Simulation summary

1. breithauptite (NiSb) [P63/mmc]: r²SCAN lattice parameter along the a axis 3.926 angstrom, length of lattice vector c 5.131 angstrom, ρ 8.752 g/cm³, mean nearest-neighbour (NN) spacing 2.585 angstrom, shortest Sb nearest-neighbour distance 2.604 angstrom, maximum distance from Sb to its first-shell neighbors 2.604 angstrom [experimental value: a = 3.94, c = 5.14 Å (NiAs type), density 8.639 g/cm³ (breithauptite, niccolite type, 298 K, X-ray diffraction)]
2. Y3InN4 [R-3m], -0.8% uniaxial strain along [0001]: r²SCAN lattice parameter along the a axis 3.448 angstrom, length of lattice vector c 32.78 angstrom, ρ 6.456 g/cm³, mean nearest-neighbour (NN) spacing 2.407 angstrom, shortest Y nearest-neighbour distance 2.395 angstrom, maximum distance from Y to its first-shell neighbors 2.441 angstrom
3. ordered In0.125Ga0.75Al0.125N [P-42m], ε_biax = +1.2% in the (001) plane: GGA-PBE lattice parameter along the a axis 4.648 angstrom, length of lattice vector c 9.047 angstrom, ρ 5.710 g/cm³, mean nearest-neighbour (NN) spacing 1.970 angstrom, shortest N nearest-neighbour distance 1.916 angstrom, maximum distance from N to its first-shell neighbors 2.142 angstrom
4. LiNbO3 [P21/c], -3% uniaxial strain along [010]: GGA-PBEsol lattice parameter along the a axis 6.302 angstrom, b-axis length 7.945 angstrom, length of lattice vector c 9.481 angstrom, ρ 4.138 g/cm³, mean nearest-neighbour (NN) spacing 1.900 angstrom, shortest Li nearest-neighbour distance 1.900 angstrom [experimental value: unstrained LiNbO3 (R3c): density 4.644 g/cm³ (single crystal, congruent composition)]
5. ordered In0.75Al0.25N [R3m], ε_biax = +0.8% in the (0001) plane: GGA-PBE lattice parameter along the a axis 3.480 angstrom, length of lattice vector c 33.98 angstrom, ρ 5.974 g/cm³, mean nearest-neighbour (NN) spacing 2.078 angstrom, shortest Al nearest-neighbour distance 1.877 angstrom, maximum distance from Al to its first-shell neighbors 2.076 angstrom
6. Na5LiS6 [Amm2], under 0.5 GPa: GGA-PBE lattice parameter along the a axis 5.327 angstrom, b-axis length 13.01 angstrom, length of lattice vector c 7.476 angstrom, ρ 2.014 g/cm³, mean nearest-neighbour (NN) spacing 2.487 angstrom, shortest Na nearest-neighbour distance 2.850 angstrom
7. Cs2Cu2TiSe4 [P42/mcm], ε_biax = -2% in the (001) plane: GGA-PBEsol lattice parameter along the a axis 5.668 angstrom, length of lattice vector c 14.47 angstrom, ρ 5.406 g/cm³, mean nearest-neighbour (NN) spacing 2.674 angstrom, shortest Cs nearest-neighbour distance 3.614 angstrom, maximum distance from Cs to its first-shell neighbors 4.156 angstrom [experimental value: unstrained Cs2Cu2TiSe4 (P42/mcm): a = 5.852 Å (153 K, X-ray diffraction)]
8. AgNaO [P4/mmm], under 2.5 GPa: GGA-PBEsol lattice parameter along the a axis 3.302 angstrom, length of lattice vector c 4.043 angstrom, ρ 5.533 g/cm³, mean nearest-neighbour (NN) spacing 2.126 angstrom
9. ordered Hf0.5Ti0.5V2H4 [I-4]: r²SCAN lattice parameter along the a axis 5.293 angstrom, length of lattice vector c 7.784 angstrom, ρ 6.674 g/cm³, mean nearest-neighbour (NN) spacing 1.816 angstrom, shortest Hf nearest-neighbour distance 2.017 angstrom, maximum distance from Hf to its first-shell neighbors 2.036 angstrom
10. ordered Hf0.5Zr0.5TiN [P21], ε_biax = -2.4% in the (010) plane: GGA-PBE lattice parameter along the a axis 5.090 angstrom, b-axis length 5.312 angstrom, length of lattice vector c 6.176 angstrom, ρ 7.826 g/cm³, mean nearest-neighbour (NN) spacing 2.123 angstrom, shortest Hf nearest-neighbour distance 2.209 angstrom
11. VWN2 [Imm2], ε_biax = +2% in the (010) plane: GGA-PBEsol lattice parameter along the a axis 2.858 angstrom, b-axis length 5.423 angstrom, length of lattice vector c 4.929 angstrom, ρ 11.42 g/cm³, mean nearest-neighbour (NN) spacing 2.121 angstrom, shortest N nearest-neighbour distance 2.118 angstrom
12. black arsenic, under 1 GPa: PBE+D3(BJ) lattice parameter along the a axis 3.742 angstrom, b-axis length 10.74 angstrom, length of lattice vector c 4.200 angstrom, ρ 5.897 g/cm³, mean nearest-neighbour (NN) spacing 2.489 angstrom, shortest As nearest-neighbour distance 2.489 angstrom [experimental value: As (Cmce): a = 3.65, b = 11, c = 4.47 Å (diffraction, on the paper's own axes); As (arsenolamprite, Cmce) at ambient pressure: density 5.577 g/cm³ (calculated from X-ray cell)]